{"formula": "ordered Hg0.25Cd0.75S0.5Se0.5", "sg": "P3m1, trigonal", "case": "-1% (0001) biaxial strain", "xc": "HSE06", "computed Eg (direct) [eV]": 0.877}
{"formula": "Tl3AsSe3", "sg": "R3m", "xc": "r²SCAN", "cell volume per atom [Å3/atom]": 30.1, "measured": "volume = 28.50 Å³/atom (diffraction)"}
{"formula": "BrCdInS2", "sg": "C2/m, monoclinic", "case": "keeping the CdBiS2Br lattice", "xc": "HSE06@PBE", "computed Eg (direct) [eV]": 1.729}
{"formula": "Al2CoTi", "sg": "P4/mmm, tetragonal", "xc": "PBE", "DOS within ~0.2 eV of EF [states/eV per atom]": 0.872, "mean Fermi velocity ⟨vF⟩ [10⁵ m/s]": 3.042}
{"formula": "ordered Sn0.5Ge0.5O", "sg": "Cm, monoclinic", "xc": "rev-vdW-DF2", "formation enthalpy [eV atom⁻¹]": -1.26}
{"formula": "Sr2In2AlPb", "sg": "P3m1", "case": "+2.4% uniaxial strain along [1-100]", "xc": "LDA", "DOS within ~0.2 eV of EF [states/eV per atom]": 0.458, "strain energy per atom [meV atom⁻¹]": 2.389, "axial stress under uniaxial loading (tensile positive) [GPa]": 0.846}
{"formula": "ordered In0.25Sc0.25Al0.5N", "sg": "P3m1, trigonal", "xc": "PBE", "cell length a [Å]": 3.333, "length of lattice vector c [Å]": 10.75, "ρ [g/cm^3]": 4.333, "average nearest-neighbor distance [Å]": 1.973, "shortest In nearest-neighbour distance [Å]": 2.102, "d_max from In to its first coordination shell [Å]": 2.197}
{"formula": "AlGa5N6", "sg": "P31m, trigonal", "case": "ε_[11-20] = -2%, uniaxial", "xc": "LDA", "computed Eg (direct) [eV]": 2.005}
{"formula": "Ru2P", "sg": "P-62m", "xc": "PBEsol", "cell volume per atom [Å3/atom]": 13.0, "measured": "Ru2P (Pnma): volume = 13.09 Å³/atom (diffraction)"}
{"formula": "Cr2O4Zn", "sg": "I41/amd, tetragonal", "case": "+0.75% (001) biaxial strain", "xc": "rigid-ion Morse (force field)", "cell volume per atom [Å3/atom]": 10.5, "measured": "unstrained Cr2O4Zn (Fd-3m): volume = 10.32 Å³/atom (298 K, diffraction)"}
{"formula": "O2PbZn", "case": "2D sheet", "xc": "PBEsol", "remark": "doubtful", "valence band maximum below the vacuum level [eV]": 3.95}
{"formula": "O5SbTa", "sg": "P2/m, monoclinic", "xc": "PBEsol", "bulk elastic modulus [GPa]": 148}
{"formula": "NaS2V", "sg": "C2/m, monoclinic", "xc": "PBEsol", "DOS within ~0.4 eV of EF [states/eV per atom]": 0.668, "maximum local spin moment [Bohr magnetons]": 1.508}
{"formula": "Br2Cu", "sg": "P21/c, monoclinic", "xc": "PBE", "average nearest-neighbor distance [Å]": 2.437, "cell length b [Å]": 5.965, "length of lattice vector c [Å]": 6.637, "lattice angle β of the conventional cell [°]": 117.3, "mean distance between the bromine site and the 2 closest atoms [Å]": 2.469}
{"formula": "Cd4O4PY", "sg": "P4/mmm, tetragonal", "xc": "LDA", "stiffness matrix element C33 [GPa]": 167.1, "stiffness matrix element C44 [GPa]": 30.88}
{"formula": "Ni3As", "sg": "P63/mmc", "xc": "AM05", "DOS within ~0.2 eV of EF [states/eV per atom]": 0.933}
{"formula": "palmierite-type Ba3Nb2O8", "sg": "R-3m", "xc": "PBE", "cell volume per atom [Å3/atom]": 17.9, "measured": "volume = 17.29 Å³/atom (diffraction)"}
{"formula": "N2SnZn", "sg": "Cm, monoclinic", "xc": "PBEsol", "remark": "doubtful: it includes the strain energy of another functional's geometry", "energy relative to the ordered Pna21 structure [meV atom⁻¹]": 111.6}
{"formula": "Al4As7Ga3", "sg": "R3m, rhombohedral", "case": "R3m site ordering, fraction of unlike pairs = 29%", "xc": "PBE", "lowest optical phonon frequency at Γ (imaginary shown as negative) [cm⁻¹]": 35.52}
{"formula": "TaNbN2", "sg": "P-6m2", "xc": "PBE", "formation enthalpy [eV atom⁻¹]": -1.17}
{"formula": "LaP5", "sg": "P21/m, monoclinic", "case": "+1.5% (001) biaxial strain", "xc": "PBEsol", "remark": "doubtful: this method may have relaxed the cell to another structure than the given one", "cell volume per atom [Å3/atom]": 20.2}
{"formula": "NiRh2", "sg": "I4/mmm, tetragonal", "xc": "LAK", "computed bandgap energy [eV]": 0.00}
{"formula": "Hf6Co7Ga8Al8", "sg": "Fm-3m", "xc": "PBE", "computed lowest unoccupied minus highest occupied band energy on the Brillouin-zone sampling grid (can exceed the band gap, 0 if smaller than 0.1 eV) [eV]": 0.00}
{"formula": "FGdMoO4", "sg": "P21/c, monoclinic", "xc": "PBE+U", "formation enthalpy [eV atom⁻¹]": -3.02}